First-principles data

Q: What does GGA-PBE give for SrGa2In2 (space group Imm2) (on the lattice of SrGa2Al2)?
A: The density of states within about 0.2 eV of the Fermi energy is 0.207 states/eV per atom.

Task: estimate the rev-vdW-DF2 result for ordered W0.25Mo0.75Te2 (space group #25) (ε_[001] = +1%, uniaxial).
Answer: maximum first-shell bond length around tellurium 2.741 Å and avg. transverse strain εT -0.219 %

When ZnV2O6 (C2/m) is measured, the band gap is 2.09 eV (powder, diffuse reflectance).
Task: estimate the GGA-PBEsol result for brannerite-type ZnV2O6 (space group C2/m).
Answer: theoretical band gap 2.18 eV

Q: What does rSCAN give for MoSe4Ta (space group #164) (remark: doubtful: it includes the strain energy of another functional's geometry)?
A: The formation energy from the elements is -0.82 eV per atom.

In the lab, SnS (Pnma) shows a volume of 24.54 Å³/atom (diffraction).
Task: estimate the LDA result for SnS (tin(II) sulfide) (space group #129).
Answer: atomic volume 23.7 Å³ per atom

Q: What does GGA-PBE give for Ag3Cl4Li (space group #12) (+1.5% (001) biaxial strain) (remark: doubtful)?
A: The harmonic mean of the directional hole effective masses is 1.004 m0.

Task: estimate the GGA-PBE result for B2Na4O5 (space group #15) (-1% (100) biaxial strain).
Answer: static dielectric constant κ 6.8

Q: What does LDA give for GaSiGe2 (space group P2)?
A: The atomic volume is 17.0 Å³ per atom.

Q: What does revPBE+D3(BJ) give for CdI4Pb (space group #156) (+1.2% (0001) biaxial strain)?
A: The atomic volume is 38.2 Å³ per atom.

Q: What does GGA-PBEsol give for ordered Ga0.5Al0.5As (space group #156) (-0.8% (0001) biaxial strain) (remark: without LO-TO splitting)?
A: The highest-frequency Γ mode without LO–TO splitting is 360 cm⁻¹.

Q: What does LDA give for ZrMoS4 (space group P-6m2) (-2.4% biaxial strain in the (0001) plane)?
A: The theoretical band gap is 0.00 eV.

In the lab, unstrained Ta2O5 (Pmmm) shows a volume of 12.73 Å³/atom (diffraction).
Q: What does r²SCAN give for Ta2O5 (tantalum(V) oxide) (space group #25) (ε_[001] = +1%, uniaxial)?
A: The atomic volume is 12.5 Å³ per atom.

Task: estimate the SevenNet-l3i5 (machine-learned potential) result for NbO6Pb2Zr (space group #160).
Answer: formation energy from the elements -2.16 eV per atom

Task: estimate the PET-OMat-S (machine-learned potential) result for S4SnTi (space group #7) (+2.4% (001) biaxial strain) (remark: doubtful: it relaxed to a cell whose proportions differ from the given one's by over 8%).
Answer: atomic volume 22.0 Å³ per atom

Task: estimate the PBEsol+D3 result for Al2As7Ga6N (space group #156) (remark: doubtful: it includes the strain energy of another functional's geometry).
Answer: formation energy from the elements -0.26 eV per atom

When ZnS (phase not stated) is measured, the hole mass is 0.58 m_e (300 K, zincblende and wurtzite not distinguished).
Q: What does LDA give for 8H-zinc(II) sulfide?
A: The harmonic mean of the directional hole effective masses is 0.397 m0.